{"compound": "Au3Mg", "space_group": "Pm-3m, No. 221", "method": "DFT-PBE", "C44 [GPa]": 41.64, "ν_H": 0.390, "polycrystalline longitudinal sound velocity [km/s]": 3.211, "isotropic aggregate V_S [km/s]": 1.363, "Debye temperature from elastic constants [K]": 175.1}
{"compound": "Ta2VN3", "space_group": "P-6m2, No. 187", "method": "PET-MAD-S 1.6 (machine-learned potential)", "C44 [GPa]": 219.2}
{"compound": "Ni3Ru4", "space_group": "I4/mmm, No. 139", "method": "MACE-MPA-0 (machine-learned potential)", "C44 [GPa]": 153.9, "ν_H": 0.281, "polycrystalline longitudinal sound velocity [km/s]": 6.196, "isotropic aggregate V_S [km/s]": 3.422, "Debye temperature from elastic constants [K]": 485.0}
{"compound": "Mo6SbTe8", "space_group": "R-3, No. 148", "method": "PET-OMAD-S (machine-learned potential)", "C44 [GPa]": 27.30, "ν_H": 0.339, "polycrystalline longitudinal sound velocity [km/s]": 3.198, "isotropic aggregate V_S [km/s]": 1.577, "Debye temperature from elastic constants [K]": 182.3}
{"compound": "rocksalt hafnium nitride", "space_group": "Fm-3m, No. 225", "method": "AM05", "C44 [GPa]": 125.0, "ν_H": 0.255, "polycrystalline longitudinal sound velocity [km/s]": 6.031, "isotropic aggregate V_S [km/s]": 3.461, "Debye temperature from elastic constants [K]": 508.4, "measured": "C44 = 150 GPa (295 K, neutron scattering), Poisson's ratio = 0.25 (cubic), Debye temperature = 421 K (B1, calorimetric, computed per mole of metal atoms only, low-temperature specific heat)"}
{"compound": "CuAu-ordered GaAs0.5Sb0.5", "space_group": "P-4m2, No. 115", "method": "DFT-PBEsol", "remark": "doubtful", "C44 [GPa]": 41.40, "ν_H": 0.278, "Vickers hardness H_V from an empirical formula [GPa]": 4.757, "polycrystalline longitudinal sound velocity [km/s]": 4.345, "isotropic aggregate V_S [km/s]": 2.411, "Debye temperature from elastic constants [K]": 270.8}
{"compound": "lithium metal", "space_group": "Im-3m, No. 229", "method": "AM05", "C44 [GPa]": 12.97, "ν_H": 0.347, "measured": "C44 = 10.8 GPa (bcc, single crystal, 78 K, adiabatic), Poisson's ratio = 0.36 (bcc, polycrystal, derived from measured elastic moduli)"}
{"compound": "FeNi2TeO6", "space_group": "R3, No. 146", "method": "PET-OMat-S (machine-learned potential)", "remark": "not the ground state", "C44 [GPa]": 72.58, "ν_H": 0.293, "polycrystalline longitudinal sound velocity [km/s]": 6.435, "isotropic aggregate V_S [km/s]": 3.480, "Debye temperature from elastic constants [K]": 519.6}